First-principles data

We ran r2SCAN+rVV10 on full-Heusler MnCo2Sb and found that its mean Fermi velocity ⟨v_F⟩ is 8.421 10⁵ m/s and its max. atomic spin moment m_s is 3.614 μB.

When MgPb (Pmma) is calculated with GGA-PBE, the mean Fermi velocity ⟨v_F⟩ is 11.00 10⁵ m/s.

We ran GGA-PBE on TaTiSi2 (Cmmm) (remark: doubtful) and found that its mean Fermi velocity ⟨v_F⟩ is 4.427 10⁵ m/s.

We ran r²SCAN on ordered Zr0.5Ti0.5N (P-6m2) (remark: doubtful) and found that its mean Fermi velocity ⟨v_F⟩ is 4.291 10⁵ m/s.

When elemental selenium (Pbam) is calculated with LDA (remark: doubtful), the mean Fermi velocity ⟨v_F⟩ is 10.94 10⁵ m/s.

We ran GGA-PBEsol on BaZrPI (R3m) and found that its mean Fermi velocity ⟨v_F⟩ is 2.155 10⁵ m/s.

We ran GGA-PBEsol on delafossite PdCoO2 (R-3m) and found that its mean Fermi velocity ⟨v_F⟩ is 5.238 10⁵ m/s.

We ran GGA-PBEsol on FeMn (Pm-3m) and found that its mean Fermi velocity ⟨v_F⟩ is 3.227 10⁵ m/s, its spin polarization P close to the Fermi level is 47.43 % and its max. atomic spin moment m_s is 1.717 μB.

When zirconium(III) nitride (P63/mmc) is calculated with LDA (remark: doubtful), the mean Fermi velocity ⟨v_F⟩ is 4.832 10⁵ m/s.

We ran GGA-PBE on NiCu (P-6m2) and found that its mean Fermi velocity ⟨v_F⟩ is 3.610 10⁵ m/s.

We ran GGA-PBEsol on NbRu2Ti (Fm-3m) and found that its mean Fermi velocity ⟨v_F⟩ is 3.422 10⁵ m/s.

When CoAgAl (I4mm) is calculated with GGA-PBEsol, the mean Fermi velocity ⟨v_F⟩ is 4.272 10⁵ m/s.

When L12 Ni3Pt (Pm-3m) is calculated with GGA-PBEsol (remark: doubtful), the mean Fermi velocity ⟨v_F⟩ is 2.361 10⁵ m/s.

We ran GGA-PBEsol on BiInAsSb (R3m) (remark: doubtful) and found that its mean Fermi velocity ⟨v_F⟩ is 9.569 10⁵ m/s.

When cubic Mn3Ga (Fm-3m) is calculated with GGA-PBEsol (remark: not the ground state), the mean Fermi velocity ⟨v_F⟩ is 1.522 10⁵ m/s, the spin polarization P close to the Fermi level is 28.46 % and the max. atomic spin moment m_s is 1.177 μB. In the lab, Mn3Ga (I4/mmm) shows an ordered moment of 3 μB (powder, for Mn, neutron diffraction).

We ran rev-vdW-DF2 on CuSnO2 (P4mm) (remark: doubtful) and found that its mean Fermi velocity ⟨v_F⟩ is 3.658 10⁵ m/s.

When In2NAs (R3m) is calculated with GGA-PBEsol (remark: doubtful), the mean Fermi velocity ⟨v_F⟩ is 3.865 10⁵ m/s.

We ran LDA on silver indium disulfide (P3m1) (remark: doubtful) and found that its mean Fermi velocity ⟨v_F⟩ is 2.352 10⁵ m/s.

We ran GGA-PBE on α′-Ag3In and found that its mean Fermi velocity ⟨v_F⟩ is 11.80 10⁵ m/s.

When europium sulphide (Fm-3m) is calculated with GGA-PBEsol, the mean Fermi velocity ⟨v_F⟩ is 1.577 10⁵ m/s and the max. atomic spin moment m_s is 6.530 μB.

When NiCoO2 (R-3m) is calculated with GGA-PBEsol, the mean Fermi velocity ⟨v_F⟩ is 2.290 10⁵ m/s.

We ran GGA-PBEsol on Zr2Au (I4/mmm) and found that its mean Fermi velocity ⟨v_F⟩ is 4.321 10⁵ m/s.

When CsCl-type LiAg (Pm-3m) is calculated with LDA (VWN) (remark: doubtful), the mean Fermi velocity ⟨v_F⟩ is 8.634 10⁵ m/s.

We ran vdW-DF-cx on ZnGeSb2 (P-4m2) (remark: doubtful) and found that its mean Fermi velocity ⟨v_F⟩ is 5.243 10⁵ m/s.

When AuCu3-type LaPd3 is calculated with r²SCAN, the mean Fermi velocity ⟨v_F⟩ is 7.873 10⁵ m/s.

When InGaNSb (R3m) is calculated with GGA-PBE (remark: doubtful), the mean Fermi velocity ⟨v_F⟩ is 4.555 10⁵ m/s.

We ran LDA on rock-salt gadolinium monoantimonide and found that its mean Fermi velocity ⟨v_F⟩ is 4.895 10⁵ m/s and its max. atomic spin moment m_s is 6.772 μB.

When CrB-type calcium monosilicide (Cmcm) is calculated with revPBE (remark: doubtful), the mean Fermi velocity ⟨v_F⟩ is 3.521 10⁵ m/s.

When TaNbAsP (P3m1) is calculated with GGA-PBE (remark: doubtful), the mean Fermi velocity ⟨v_F⟩ is 2.921 10⁵ m/s.

We ran PBE+D3(BJ) on ordered Cs0.25K0.75 (P4/mmm) (remark: doubtful) and found that its mean Fermi velocity ⟨v_F⟩ is 4.251 10⁵ m/s.

When Janus PtSSe (P3m1) is calculated with LDA (VWN), the mean Fermi velocity ⟨v_F⟩ is 4.128 10⁵ m/s.

We ran GGA-PBEsol on Ge3C (R3m) (remark: doubtful) and found that its mean Fermi velocity ⟨v_F⟩ is 4.583 10⁵ m/s.